Calculations on Lu2ScAlO6 (C2/m) (+3% uniaxial strain along [010], other dimensions held) with DD-r2SCANH yield a calculated minimum direct energy gap of 6.496 eV. Calculations on the Ta-Co-Al-Ga compound Ta8Co2AlGa (#89) (ε_biax = -3% in the (001) plane, all other strains zero) with r2SCAN+rVV10+SOC yield a density of electronic states g(E) within roughly 0.4 eV on either side of the Fermi level of 0.707 states/eV per atom. Calculations on lithium barium orthosilicate (Li2BaSiO4) (#121) ((100)-plane biaxial strain: -1%) with TASK yield a calculated E_gap of 7.3 eV. Calculations on Sr2Fe3O5 (strontium iron oxide) (#65) (FM) with DFT (PBEsol) yield a density of electronic states g(E) within roughly 0.4 eV on either side of the Fermi level of 0.603 states/eV per atom, a spin polarization P close to the Fermi level of -58.98 % and a max. atomic spin moment ms of 2.824 μB. With r2SCAN meta-GGA, we obtain for Zr2CoGe2 (zirconium cobalt germanide) (#12) (at 10 GPa) a volume per atom of 16 Å^3/atom. Calculations on V4InAlC2 (P-6m2) with HSE06 hybrid DFT yield a density of electronic states g(E) within roughly 0.2 eV on either side of the Fermi level of 0.434 states/eV per atom. Calculations on lutetium niobate (LuNbO4) (#13) (in the unit cell of BiNbO4) with B3LYP yield a calculated minimum direct energy gap of 5.478 eV. Calculations on Cd2SnSSe2 (P-3m1) with DFT (PBEsol) yield an E_f of -0.5 eV atom⁻¹. Calculations on the Ta-Mn-Os compound Ta2MnOs (#123) with PET-OMat-S (machine-learned potential) (remark: without LO-TO splitting) yield a highest-frequency Γ mode without LO–TO splitting of 214 cm-1. With r2SCAN meta-GGA, we obtain for Ba3As2N (P-62m) (remark: doubtful) a directional harmonic mean hole mass ⟨1/mh*⟩⁻¹ of 2.108 m0. With HSE06 hybrid DFT, we obtain for Cu4SiGeTe6 (#8) ((100)-plane biaxial strain: -0.8%) a volume per atom of 26 Å^3/atom. With r2SCAN+D4, we obtain for TlGaSSe (#186) (remark: doubtful: it includes the strain energy of another functional's geometry) an E_f of -0.4 eV atom⁻¹. With GLLB-SC, we obtain for calcium hexafluorosilicate (CaSiF6) (#148) (+2% strain along [0001], no Poisson relaxation) a calculated minimum direct energy gap of 13.84 eV. With r2SCAN+rVV10, we obtain for Mn2Cl2BrI (#160) (+1% strain along [0001], no Poisson relaxation) a magnetization M of 1.7 μ_B/atom. With DFT (PBEsol), we obtain for CdZnSe2 (Amm2) a calculated E_gap of 0.0 eV. In experiments on CdZnSe2 (alloy, F-43m), the band gap is 2.1 eV (experimental value quoted from Adachi's 2009 compilation). With DFT (PBEsol), we obtain for TiBi2FeO6 (titanium bismuth iron oxide) (#148) ((0001)-plane biaxial strain: -1.5%) a magnetization M of 0.4 μ_B/atom. Calculations on Zr3Rh2PdAlIn2 (#38) ((001)-plane biaxial strain: +2%) with PET-OMAD-S (machine-learned potential) yield a strain energy Es of 7.504 meV/atom and a mean in-plane stress σ∥ (positive = tensile) of 3.249 GPa. Calculations on SnMgO2 (P21/m) (on the lattice of SnCdO2) with DFT (PBEsol) (remark: doubtful) yield a me* of 0.67 m0. Calculations on CuZnHgBSe4 (#82) with r2SCAN meta-GGA yield a volume per atom of 21 Å^3/atom. With r2SCAN meta-GGA, we obtain for Ta2WGe2 (tantalum tungsten germanide) (#127) a volume per atom of 16 Å^3/atom. Calculations on Bi2SO5 (P1) (at 5 GPa) with DFT (PBEsol) yield a directional harmonic mean hole mass ⟨1/mh*⟩⁻¹ of 1.499 m0. With r2SCAN meta-GGA, we obtain for the Nb-W-Co compound NbWCo10 (#149) (at 3 GPa) a volume per atom of 11 Å^3/atom. With DFT-LDA, we obtain for krypton (Kr) (#225) a me* of 0.51 m0. Experiment gives Kr (solid, Fm-3m) an electron mass of 0.5 m_e (from Wannier series of methyl iodide impurity, impurity absorption spectra). Calculations on a 2D sheet of indium monoselenide (InSe) (uniaxial ε = -0.8% along the shortest lattice translation) with DFT (PBEsol) yield an ionization potential (IP) of 6.0 eV. With DFT (PBEsol), we obtain for Sc2C (P-3m1) (-2.25% biaxial strain in the (0001) plane, other dimensions held) a calculated E_gap of 0.0 eV. Calculations on the W-Rh-Ni-Ag compound WRhNiAg (#99) with optPBE-vdW yield a density of electronic states g(E) within roughly 0.2 eV on either side of the Fermi level of 1.244 states/eV per atom and a mean carrier speed at the Fermi energy of 2.682 10⁵ m/s. Calculations on VTiTaGe3 (vanadium titanium tantalum germanide) (#44) with PET-OMat-S (machine-learned potential) yield a volume per atom of 17 Å^3/atom. Calculations on Zr2Te (zirconium telluride) (#63) ((010)-plane biaxial strain: -1.5%) with MACE-MPA-0 (machine-learned potential) yield a volume per atom of 22 Å^3/atom. With MACE-MPA-0 (machine-learned potential), we obtain for the Hf-Pd-Mn-Ga compound HfPdMnGa (#216) a bulk modulus B0 of 113 GPa. With DFT-LDA, we obtain for the Ce-Ni-Al compound CeNi2Al3 (#191) a density of electronic states g(E) within roughly 0.2 eV on either side of the Fermi level of 0.904 states/eV per atom. With rVV10, we obtain for the Ru-Co-Pt-Cu compound Ru2CoPt4Cu (#123) ((001)-plane biaxial strain: -0.5%) a strain energy Es of 0.660 meV/atom and a mean in-plane stress σ∥ (positive = tensile) of -1.572 GPa. Calculations on Sr6TaSe8 (Fm-3m) with WC yield a density of electronic states g(E) within roughly 0.4 eV on either side of the Fermi level of 0.457 states/eV per atom.